{"compound": "Sr4Ca3Au2", "space_group": "C2/m", "method": "DFT-PBEsol", "bulk modulus B [GPa]": 21}
{"compound": "Cs2LiAgTiTe4", "space_group": "P2", "method": "DFT-PBEsol", "length of lattice vector a [angstrom]": 6.400, "lattice parameter b [angstrom]": 6.618, "length of lattice vector c [angstrom]": 8.087, "mass density [g cm⁻³]": 4.956, "average nearest-neighbor distance ⟨dNN⟩ [angstrom]": 2.910, "avg. distance from Li to its 4 NNs [angstrom]": 2.757}
{"compound": "B3AlNAsP2", "space_group": "Pm", "method": "GFN1-xTB (tight binding)", "bulk modulus B [GPa]": 138}
{"compound": "GeI2", "space_group": "P6_3mc", "system": "nanosheet, thickness 1 layer", "method": "hybrid DFT (HSE06)", "computed energy gap [eV]": 2.80, "expt.": "bulk GeI2 (P-3m1): band gap 2.59 eV (optical measurement)"}